Calculations on the neutral point defect V_As (next to 3 Al and 1 Ga) in Al4As2GaP3 (space group Cm) (cell size N_atoms = 30) with r2SCAN+D3(BJ) yield a calculated largest eigenvalue gap in the neighborhood of the Fermi level of 0.787 eV and a calculated highest occupied to lowest unoccupied eigenvalue gap of 0.226 eV. With r²SCAN, we obtain for the point defect Pd_Ni in NiRuSi2Sr (space group I-4m2) (sublattice concentration 1/5) a substitution energy E_sub of -0.50 eV. Calculations on the point defect Se_Sb (next to 1 Al and 3 In) in AlAsInSb (space group Pm) (sublattice concentration 1/6) with LDA (remark: doubtful) yield a substitution energy E_sub of -0.46 eV. With r2SCAN+rVV10, we obtain for BaMnF4 (space group Cmc21) (remark: not the ground state) a highest spin moment of any atom of 4.395 Bohr magnetons. In the lab, it shows an ordered moment of 4.8 μB (for Mn, neutron diffraction).